First-principles data

Within HISS+SOC, TaPt2Al2Ge in I4/mmm is found to have a volume of 15.0 Å³/atom.

Within rev-vdW-DF2, C2Cl4 in P2_1/c (pressure: 2 GPa) is found to have a volume of 19.3 Å³/atom.

Within PET-MAD-S 1.6 (machine-learned potential), Sr2YBiO2Te3 in Cm (+2.4% equibiaxial strain in (001)) is found to have a volume of 29.1 Å³/atom.

Within BEEF-vdW, IrAg2CuAl4 in P3m1 is found to have a volume of 16.3 Å³/atom.

Within GGA-PBEsol, Zn2HgTe3 in P1 (-2.4% uniaxial strain along [001]) is found to have a volume of 26.6 Å³/atom.

BeCd5Te6 in P3m1 (-1.2% biaxial strain in the (11-20) plane) was studied in r²SCAN, where its volume equals 32.8 Å³/atom.

Within r2SCAN+D3(BJ), C5FeO5 in C2/c (+2% biaxial strain in the (001) plane) is found to have a volume of 15.4 Å³/atom. Measurements on unstrained C5FeO5 (C2/c) find a volume of 16.01 Å³/atom (diffraction).

Within SG4, trititanium aluminide (Ti3Al) in Pm-3n is found to have a volume of 16.3 Å³/atom. Experimentally, Ti3Al (P63/mmc) has a volume of 16.72 Å³/atom (300 K, diffraction).